First-principles data

Q: What does r2SCAN give for alpha-manganese arsenide in P6_3/mmc, no. 194?
A: The bulk modulus is 70 GPa.
Measurements on it find a bulk modulus of 28.8 GPa (single crystal, Reuss value from compliances measured by Dörfler and Bärner).

Q: What does r²SCAN+rVV10 give for RbMo4O12 in C2/m, no. 12 (treated as non-magnetic)?
A: The density is 4.19 g/cm³, the cohesive energy is 5.64 eV/atom and the states at Fermi level is 0.075 per eV per atom.

Task: estimate the PBE result for sodium orthostannate in P-1, no. 2.
Answer: net magnetic moment 0.00 μB/atom

Q: What does r²SCAN+U give for CuCrO3 in Pnma, no. 62?
A: The formation energy is -1.44 eV/atom.

Q: What does r²SCAN+U give for LiV(PO4)F2 in P-1 (remark: the magnetic order is undecided)?
A: The net magnetic moment is 0.11 μB/atom.

Q: What does r2SCAN give for BaIn2O4 in P2_1/m, no. 11?
A: The net magnetic moment is 0.00 μB/atom.

Task: estimate the GW (G0W0@r²SCAN) result for strontium hexafluorosilicate in R-3, no. 148.
Answer: calculated band gap 12.90 eV

Task: estimate the PBE result for Li4CuAlGe2 in I-42d, no. 122.
Answer: volume 14.3 Å³/atom

Q: What does r²SCAN+U give for Rb2CrCl2F4 in I4/mmm?
A: The volume is 20.6 Å³/atom.

Q: What does r²SCAN+rVV10 give for KNa5O3 in P3m1, no. 156?
A: The net magnetic moment is 0.00 μB/atom.

Task: estimate the r2SCAN result for MgZrIr2 in Fm-3m, no. 225.
Answer: density 12.76 g/cm³, cohesive energy 6.25 eV/atom and states at Fermi level 0.08 per eV per atom

Q: What does r2SCAN give for U5CN3 in R3m, no. 160 (remark: the magnetic order is undecided)?
A: The net magnetic moment is 0.00 μB/atom.

Q: What does HSE06 give for Tl2Pt3O4 in I4/mmm, no. 139?
A: The calculated least direct gap is 0.37 eV.

Q: What does r²SCAN+rVV10 give for BaHfCl6 in P42/m?
A: The net magnetic moment is 0.00 μB/atom.

Q: What does PBE give for Ti4ON4 in I4/m, no. 87 (treated as non-magnetic)?
A: The shear modulus is 156 GPa and the Young's modulus is 382 GPa.

Task: estimate the r2SCAN result for RbNa2CoO2 in I4/mmm.
Answer: density 3.63 g/cm³, energy above competing phases 2 meV/atom and cohesive energy 3.45 eV/atom